Calculated properties

Crystal	Symmetry	Method	Formation energy [eV/atom]	experiment
CaGdIr2H4	Amm2	DFT (r2SCAN)	-0.59	-
orthorhombic Pd4PbTe3	Imm2	DFT (r2SCAN)	-0.38	-
half-Heusler PtLuSb	-	DFT (r2SCAN)	-1.31	-
tetragonal SnCaS2	I41/amd	vdW-DF-cx	-1.37	-
Zn3Ca3Te2O12 garnet	-	DFT (r2SCAN)	-2.10	-
Ruddlesden-Popper Sr2SnO4	I4/mmm	r2SCAN+rVV10	-2.71	-
cubic Mg3Ge	Fm-3m	DFT (PBEsol)	-0.01	-
orthorhombic Li2BH4Br	Pna21	DFT (r2SCAN)	-0.71	-
tetragonal CaSrSi2P4	I-4	DFT (r2SCAN)	-0.81	-
trigonal V2In2Tl2O7	P-3m1	r2SCAN+rVV10	-1.82	-
trigonal Nb2InCS2	P-3m1	r2SCAN+rVV10	-0.89	-
orthorhombic AgCs2Cl3	Immm	r2SCAN+rVV10	-1.74	-
rhombohedral caesium tungstate	R3m	DFT (r2SCAN)	-2.30	-
monoclinic GaNb4ScSi2	C2/m	DFT (r2SCAN)	-0.64	-
AsIO2F4	C2	r2SCAN+D4	-1.56	-
trigonal rubidium hexafluorozirconate	P-3m1	DFT (r2SCAN)	-3.68	-
cubic IrNbSb	F-43m	DFT (r2SCAN)	-0.43	-
ZrB	Cmcm	DFT (r2SCAN)	-0.73	-
MnPtI6	R-3	r2SCAN+U	-0.33	-
tetragonal AlGaNa2Si2O8	P-4	DFT (r2SCAN)	-2.74	-
tetragonal CdLiSb2	P4/mmm	DFT (r2SCAN)	-0.07	-
RuPdB2	P-6m2	DFT (PBE)	-0.17	-
hexagonal Mo3CsS3	P63/m	DFT (PBE)	-0.85	-
rhombohedral CsAlC2O6	R-3	hybrid DFT (HSE06)	-1.99	-
monoclinic vanadia	C2	r2SCAN+rVV10	-2.46	V2O5 (Pmmn): formation enthalpy = -1551 kJ/mol (powder, 298 K, standard enthalpy quoted from the CRC Handbook)
orthorhombic Al2Pt5B	Cmmm	DFT (PBE)	-0.57	-
orthorhombic Ni2BaSi	Pmmn	DFT (r2SCAN)	-0.47	-
tetragonal MgLi2Ge3	I41/amd	DFT (r2SCAN)	-0.17	-
orthorhombic CdBa2As2	Cmc21	DFT (r2SCAN)	-1.16	-
cubic Cd4Pd	Im-3m	DFT (r2SCAN)	-0.18	-
hexagonal molybdenum(IV) sulfide	P63/mmc	r2SCAN+D4	-0.98	formation enthalpy = -276 kJ/mol, or -0.954 eV/atom
Ir3ZnGa2	P4/mmm	DFT (r2SCAN)	-0.42	-